DFT results

| Formula | Symmetry | Theory | Volume [Å³/atom] | experimental value |
|---|---|---|---|---|
| monoclinic Co6IrPd3 | Pm, monoclinic | PBEsol | 12.3 | - |
| tetragonal AlIn4P5 | I-4, tetragonal | PBE | 25.2 | - |
| cubic CsI6RbSn | F-43m, cubic | revPBE | 54.1 | - |
| monoclinic CFeNi2 | Cc, monoclinic | PBEsol | 9.6 | - |
| ScBi3O4Se2 | Amm2 | PBEsol | 17.4 | - |
| Bi2Sb2S3Te3 | C2/m | optB88-vdW | 31.3 | - |
| trigonal Ge3O8Si | P3, trigonal | PBE | 17.6 | - |
| zinc-blende GaN | - | SevenNet-0+D3(BJ) (machine-learned potential) | 11.5 | GaN (P63mc): volume 11.52 Å³/atom (diffraction) |
| violarite (FeNi2S4) | Fd-3m | PBEsol | 14.1 | volume 15.14 Å³/atom (diffraction) |
| Y4In3Cu | Im-3m | r2SCAN | 25.4 | - |
| AlGaO3 | R3c | SevenNet-0 (machine-learned potential) | 9.4 | - |
| ZrTiO4 | P21 | PBEsol | 10.6 | - |
| orthorhombic As2Ga3P | Imm2, orthorhombic | LDA | 21.3 | - |
| tetragonal ClOY | - | PBE | 17.2 | volume 16.75 Å³/atom (diffraction) |
| monoclinic AlGaMg3O6 | Cm, monoclinic | MACE-MPA-0 (machine-learned potential) | 11.3 | - |
| TiO2 | P3121 | PET-OMAD-S (machine-learned potential) | 19.6 | TiO2 (P42/mnm): volume 10.40 Å³/atom (diffraction) |